SevenNet-l3i5 (machine-learned potential) predicts that Bi4AsO4I (C2/m) (+2.25% uniaxial strain along [100]) has an energy relative to the unstrained cell of 1.910 meV/atom and a uniaxial stress, positive in tension of 1.264 GPa. PBEsol gives RhCd2 (No. 123) (+0.8% biaxial strain in the (001) plane) a calculated band gap of 0.00 eV. PBEsol predicts that HfWC (P3m1) has a lowest optical phonon at the zone centre (negative if imaginary) of 118.1 cm⁻¹. PBE gives half-Heusler TaFeSb a volume of 17.6 Å³/atom. r2SCAN+D3(BJ) gives BiSbSeTe2 (C2/m) (+1.6% biaxial strain in the (100) plane) a longest distance from Sb to its first shell of neighbours of 3.081 Å and a strain normal to the (100) plane of -1.821 %. PBEsol gives ScNiBi (No. 216) (on the lattice of ScNiSb) a bulk modulus of 134 GPa. MACE-MPA-0 (machine-learned potential) gives ordered Mg0.2Zn0.8O (No. 160) an elastic constant C44 of 37.07 GPa, a Poisson's ratio (Hill average) of 0.347, a longitudinal speed of sound in a polycrystal of 6.135 km/s, a transverse speed of sound in a polycrystal of 2.969 km/s and an elastic Debye temperature of 429.3 K. r2SCAN gives CdInS2Br (C2/m) a formation energy of -0.86 eV/atom. PET-MAD-S 1.6 (machine-learned potential) gives AgInNF (No. 156) (remark: doubtful: it includes the strain energy of another functional's geometry) a formation energy of -0.06 eV/atom. rVV10 gives 6H-lead iodide (No. 156) a volume of 42.8 Å³/atom. Experiment gives PbI2 (P3m1) a volume of 41.84 Å³/atom (diffraction). PBEsol gives CsScCl4 (No. 166) an elastic constant C11 of 33.16 GPa, an elastic constant C12 of 36.54 GPa, an elastic constant C13 of 21.43 GPa, an elastic constant C33 of 39.70 GPa and an elastic constant C44 of 18.22 GPa. r2SCAN+D3(BJ) gives NbSnS2Se2 (Cm) (+5.4% shear strain between [010] and [100]) a calculated band gap of 0.00 eV.